DFT-PBEsol run on Ag4CaP2 (space group Cmmm), +0.8% biaxial strain parallel to (001) finished: cell volume per atom = 17.8 Å³ per atom
OFR2 run on FeCoNi2 (space group P4/mmm), +2% biaxial strain in the (001) plane finished: net magnetization = 1.43 μ_B/atom
optPBE-vdW run on AlSSi (space group C2/m) finished: ω_max(Γ) of the simulation cell = 507.4 cm^-1
DFT (r2SCAN) run on anatase-type O2Sn finished: formation energy from the elements = -1.78 eV/atom [measured: O2Sn (tetragonal, P42/mnm): formation enthalpy = -581 kJ/mol (293 K)]
hybrid DFT (HSE06) run on Al4AsNP2 (space group R3m) finished: formation energy from the elements = -0.60 eV/atom
PET-OMat-S (machine-learned potential) run on AlC2TaTi2 (space group P63mc) finished: C44 = 129.7 GPa, Voigt-Reuss-Hill Poisson ratio ν_VRH = 0.205, polycrystalline longitudinal sound velocity = 6.971 km/s, polycrystalline transverse sound velocity = 4.247 km/s, ΘD (elastic) = 594.0 K
DFT (r2SCAN) run on AlCdCrF6 (space group P312) finished: net magnetization = 0.33 μ_B/atom
DFT (r2SCAN) run on Cu2Ga2SSe3 (space group C2), pressure: 4 GPa finished: cell volume per atom = 20.0 Å³ per atom
PET-OMat-S (machine-learned potential) run on Ni2PtRu3 (space group P3m1) finished: bulk modulus K = 245 GPa
MS1 run on LaSc4 (space group I4/m) finished: cell volume per atom = 27.3 Å³ per atom
HISS run on CsKPb2Tl2 (space group P4mm) finished: C44 = 5.27 GPa, Voigt-Reuss-Hill Poisson ratio ν_VRH = 0.261, polycrystalline longitudinal sound velocity = 1.865 km/s, polycrystalline transverse sound velocity = 1.060 km/s, ΘD (elastic) = 102.8 K
DFT (r2SCAN) run on KNa2Sb (space group Fm-3m) finished: cell volume per atom = 28.6 Å³ per atom
DFT-PBEsol run on AgBaFSe (space group P4/nmm) finished: shear modulus (VRH average) = 25.34 GPa, modulus of elasticity (Hill average) = 66.00 GPa, C11 = 102.7 GPa, C12 = 31.35 GPa, C13 = 43.96 GPa
DFT (r2SCAN) run on Nb2IrPt5 (space group I4/mmm) finished: mass density = 18.09 g/cm³, mean nearest-neighbour distance = 2.784 Å, cell parameter a = 5.567 Å, lattice parameter c = 8.017 Å, average distance from Ir to its 12 nearest neighbors = 2.801 Å, average distance from Pt to its 12 nearest neighbors = 2.801 Å
vdW-DF2 run on Cd3Cu2ZnO6 (space group C2) finished: net magnetization = 0.14 μ_B/atom
rVV10 run on BiLaZr (space group P4/nmm) finished: cell volume per atom = 30.0 Å³ per atom
r²SCAN+SOC run on AlCCo2Fe (space group P4/mmm), -2% biaxial strain parallel to (100) finished: density of states within about 0.2 eV of the Fermi energy = 0.412 states/eV per atom, largest atomic spin magnetic moment = 2.053 μ_B, largest absolute orbital contribution to an atom's magnetic moment = 0.053 μ_B
hybrid DFT (HSE06) run on BaCa2Al (space group P4/mmm) finished: C13 = 13.26 GPa, C33 = 32.49 GPa, C44 = 13.02 GPa, Voigt-Reuss-Hill Poisson ratio ν_VRH = 0.213, polycrystalline longitudinal sound velocity = 3.628 km/s, polycrystalline transverse sound velocity = 2.190 km/s
DFT-PBEsol run on Ca3La2 (space group R-3m) finished: C33 = 46.58 GPa, C44 = 8.38 GPa, Voigt-Reuss-Hill Poisson ratio ν_VRH = 0.297, polycrystalline longitudinal sound velocity = 3.180 km/s, polycrystalline transverse sound velocity = 1.709 km/s, ΘD (elastic) = 169.1 K
HSE06+D3(BJ) run on 3R-Se2W, +1% biaxial strain parallel to (0001) finished: computed band gap = 1.26 eV [measured: unstrained Se2W (P63/mmc): band gap = 1.25 eV (an indirect gap, at an unstated temperature)]
DFT (r2SCAN) run on GePb (space group Cm), fixed SnGe cell finished: computed band gap = 0.00 eV
GAM run on Pd5Ta (space group Cmmm), +2.4% biaxial strain parallel to (010) finished: density of states within about 0.2 eV of the Fermi energy = 0.581 states/eV per atom, strain energy per atom = 10.47 meV atom⁻¹, average in-plane stress (σxx + σyy)/2 (tensile > 0) = 4.129 GPa
DFT-PBEsol run on GeMoO4 (space group I41md) finished: polycrystalline longitudinal sound velocity = 7.759 km/s, polycrystalline transverse sound velocity = 4.225 km/s, ΘD (elastic) = 643.2 K
HISS+SOC run on CdCu2S2Se2Ti (space group C2) finished: electron band mass = 0.85 m_e